Calculations on the (011̄2) GaTlF₆ surface [#148] with r2SCAN+rVV10 yield an ionization energy (IE) calculated with a semilocal XC functional of 10.98 eV and a semilocal EA of 7.61 eV. Calculations on Pt₃La [#141] with DFT-r2SCAN yield a ΔHf of -1.03 eV atom⁻¹. Calculations on NiAs-type RhTe with r2SCAN+rVV10 yield a mean atomic volume of 19.7 A^3/atom. In the lab, it shows a volume of 19.51 Å³/atom (diffraction). Calculations on TiN on a 1.2 nm/0.5 nm HfO₂/SiO₂ gate dielectric (3 C in the O plane) with PBEsol interface lineup with HSE06 oxide band edges yield an effective work function (EWF) of 4.58 eV. Calculations on cubic perovskite BaLiH₃ with DFT-r2SCAN yield a mean atomic volume of 12.8 A^3/atom. With r2SCAN+rVV10, we obtain for BiTa₉ [#59] a ΔHf of 0.09 eV atom⁻¹. With DFT-HSE06, we obtain for SrAl2S4 [I4/m] a calculated minimum vertical gap between the valence and conduction bands of 4.69 eV. Calculations on Ni₃Mo₂Si Laves phase with DFT-r2SCAN yield a ΔHf of -0.34 eV atom⁻¹. Calculations on InTh₂Ge₂ [#127] with DFT-r2SCAN yield a crystal density of 9.64 g/cm^3, a decomposition energy (negative if stable) of 98 meV atom⁻¹, a cohesive energy of the solid of 5.05 eV atom⁻¹ and an electronic DOS g(EF) of 0.70 per eV per atom. Calculations on the (111) κ-AlCo₃C surface with DFT-r2SCAN yield an E_surf of 2.42 J/m2. Calculations on SnMgI₄ [#12] with vdW-DF-cx yield a crystal density of 4.81 g/cm^3 and a decomposition energy (negative if stable) of 14 meV atom⁻¹. Calculations on Hf₂N₂Te [#71] with r2SCAN+rVV10 yield a mean atomic volume of 18.9 A^3/atom. With DFT-r2SCAN, we obtain for Sc2O2S [P63/mmc] a mean atomic volume of 13.5 A^3/atom. When it is measured, the volume is 13.43 Å³/atom (diffraction). With r2SCAN+rVV10, we obtain for Zn₂Be₄Ca₃As₆ [#15] a magnetic moment per atom of 0.00 μB/atom. Calculations on SnS doped to 10^19.43 atoms/cm³ with sodium and to 10^19.4 atoms/cm³ with lead (grown at 200 °C, anion share 1) with VASP (PBEsol with hybrid band edges) (remark: an upper limit) yield a decimal logarithm of the compensation charge density in cm⁻³ of 12. With DFT-HSE06, we obtain for K₂Ge₂O₃ [#199] a calculated band gap of 2.47 eV. With DFT-r2SCAN, we obtain for NiCaGe [#62] a magnetic moment per atom of 0.00 μB/atom. Calculations on ZnPt₂Rh [#10] with DFT-r2SCAN yield a calculated band gap of 0.00 eV. Calculations on Zr2TlP [R-3m] with r2SCAN+rVV10 yield a mean atomic volume of 21.3 A^3/atom. Calculations on SnNi₄Lu [#216] with DFT-PBE yield a magnetic moment per atom of 0.00 μB/atom. With DFT-r2SCAN, we obtain for Ni₆TiSi [#225] a magnetic moment per atom of 0.00 μB/atom. Calculations on ReLaSi [#129] with DFT-r2SCAN yield a crystal density of 9.05 g/cm^3, a decomposition energy (negative if stable) of 141 meV atom⁻¹, a cohesive energy of the solid of 5.76 eV atom⁻¹ and an electronic DOS g(EF) of 0.75 per eV per atom. Calculations on the (0001) surface of Ca3O2(OH)2 [R-3m] with r2SCAN+rVV10 yield an ionization potential of 4.40 eV. Calculations on ZrAsSe [#129] with r2SCAN+rVV10 yield a mean atomic volume of 19.6 A^3/atom.